Computed values

## trigonal MgAs2O6 (P-31m, no. 162)
SevenNet-l3i5 (machine-learned potential) results
volume: 10 Å³ per atom

## Mg2Zn3S3Te2 (R3m)
HSE results
volume: 25 Å³ per atom

## tetragonal Be2CuGaS4 (I-42m, no. 121)
PET-MAD-S 1.6+D3(BJ) (machine-learned potential) results
volume: 16 Å³ per atom

## Fe2S3 (R-3c)
SevenNet-0 (machine-learned potential) results
remark: doubtful: it relaxed to a cell whose proportions differ from the given one's by over 8%
volume: 14 Å³ per atom

## orthorhombic AuGaS2 (Ibam, no. 72)
r²SCAN+D3(BJ) results
volume: 21 Å³ per atom

## orthorhombic Fr2NiH3F (Fmm2, no. 42)
r²SCAN results
volume: 24 Å³ per atom

## orthorhombic ZnHfN2 (Fdd2, no. 43)
SevenNet-0+D3(BJ) (machine-learned potential) results
volume: 14 Å³ per atom

## tetragonal MoPt4 (I4/m, no. 87)
GGA-PBEsol results
volume: 15 Å³ per atom

## tetragonal PdPtSn4 (P4/mmm, no. 123)
LDA results
volume: 22 Å³ per atom

## monoclinic YPtAg (P21/m, no. 11)
r²SCAN results
volume: 20 Å³ per atom

## cubic PdCuAl2 (Fm-3m, no. 225)
MACE-MPA-0 (machine-learned potential) results
volume: 14 Å³ per atom

## triclinic CsRbHg3Sn2S8 (P1, no. 1)
GGA-PBEsol results
volume: 29 Å³ per atom

## Mg3Y2 (P4/mmm)
MEAM (force field) results
volume: 26 Å³ per atom

## hexagonal Zr3O (P6322, no. 182)
r²SCAN results
volume: 18 Å³ per atom
measured: Zr3O (R-3c): volume 17.83 Å³/atom (diffraction)

## SrMg5Se5S (Cm)
r²SCAN results
volume: 22 Å³ per atom

## orthorhombic Hf2O (Pnnm, no. 58)
r²SCAN results
volume: 15 Å³ per atom